Simulation summary

Calculations on Ti2Au2NiCuZn2 [P-4m2] with r2SCAN meta-GGA yield a cell volume per atom of 15 Å^3/atom.
Calculations on Mg5ZnO6 [P-6m2] (+1% biaxial strain parallel to (11-20)) with PET-OMAD-S (machine-learned potential) yield an E(ε) − E(0) of 1.188 meV/atom and a half-trace of the in-plane stress tensor (compression negative) of 1.709 GPa.
With SevenNet-0+D3(BJ) (machine-learned potential), we obtain for Sr3PbSe4 [P4/mmm] (+0.5% biaxial strain parallel to (001)) an E(ε) − E(0) of 0.508 meV/atom and a half-trace of the in-plane stress tensor (compression negative) of 0.533 GPa.
Calculations on CaSnO3 [Pnma] with DD-PBE0 yield a computed band gap of 5.0 eV. When CaSnO3 (Pnma) is measured, the optical gap is 4.44 eV (at an unstated temperature).
With r2SCAN meta-GGA, we obtain for InGa2BSb3P [Cm] (+1% biaxial strain parallel to (010)) a cell volume per atom of 26 Å^3/atom.
Calculations on BiTeO [I4/mmm] (lattice parameters set to BiSeO values) with AM05 yield a D(E) averaged from about 0.2 eV below to about 0.2 eV above EF of 0.101 states/eV per atom.
Calculations on NaAg2Cl3 [I4/mmm] with PET-OMat-S (machine-learned potential) yield a shear modulus (VRH average) of 10.27 GPa, a modulus of elasticity (Hill average) of 28.07 GPa, an elastic modulus C11 of 47.60 GPa, an elastic modulus C12 of 27.59 GPa, an elastic modulus C13 of 28.01 GPa and an elastic modulus C33 of 51.58 GPa.
With HSE06 hybrid DFT, we obtain for CoNi2Cu3Sn6 [R-3] a cell volume per atom of 18 Å^3/atom.
With r2SCAN meta-GGA, we obtain for BeCd3Te2Se2 [Cmm2] an electron effective mass of 0.13 mₑ.
Calculations on W2AlNi [Pmm2] (lattice parameters set to W2IrNi values) with DFT-LDA yield a D(E) averaged from about 0.2 eV below to about 0.2 eV above EF of 0.887 states/eV per atom and an average vF of 2.709 10⁵ m/s.
With LDA+U, we obtain for Zn2SiO4 [I-42m] (+1% axial strain in the [001] direction) an E(ε) − E(0) of 0.156 meV/atom and a tension-positive uniaxial stress of 0.527 GPa.
With HSE06 hybrid DFT, we obtain for Ca2TeI2 [R-3m] a computed lowest direct bandgap of 4.208 eV.